Task: estimate the MACE-MPA-0 (machine-learned potential) result for ordered Hf0.5Zr0.5O2 (space group I41/a) (-1% biaxial strain in the (001) plane).
Answer: cell volume per atom 11.4 Å³ per atom

Task: estimate the HSE06+D3 result for C6H2F4O2 (space group P21/c) (at 0.5 GPa).
Answer: cell volume per atom 10.3 Å³ per atom

Task: estimate the PET-OMat-S (machine-learned potential) result for TaNb3Ni8Cu4 (space group Fmm2) (at 10 GPa).
Answer: cell volume per atom 12.1 Å³ per atom

Experiment gives unstrained LuNi5 (P6/mmm) a volume of 13.39 Å³/atom (diffraction).
Q: What does PET-OMat-S (machine-learned potential) give for LuNi5 (space group P6/mmm) (+2% uniaxial strain along [0001])?
A: The cell volume per atom is 13.3 Å³ per atom.

Q: What does rev-vdW-DF2 give for GaS2 (space group P-1)?
A: The cell volume per atom is 22.1 Å³ per atom.

Task: estimate the GFN1-xTB (tight binding) result for Al3P2As (space group C2/m) (C2/m order).
Answer: cell volume per atom 16.9 Å³ per atom

Task: estimate the PBEsol result for Ga4Al3N2As5 (space group Imm2).
Answer: cell volume per atom 18.8 Å³ per atom

Task: estimate the PET-OMat-S (machine-learned potential) result for TaPd12 (space group Im-3).
Answer: cell volume per atom 16.0 Å³ per atom

Q: What does r2SCAN give for TaWNb2Si4As4 (space group I4mm)?
A: The cell volume per atom is 15.9 Å³ per atom.

Q: What does MACE-MPA-0 (machine-learned potential) give for Sr8AuN4 (space group R-3m)?
A: The cell volume per atom is 28.8 Å³ per atom.

Task: estimate the HSE06 result for MgGeAl2In2O8 (space group Cm).
Answer: cell volume per atom 11.4 Å³ per atom

Task: estimate the PET-OMat-S (machine-learned potential) result for Mg6OsS6O2 (space group I4/mmm).
Answer: cell volume per atom 17.1 Å³ per atom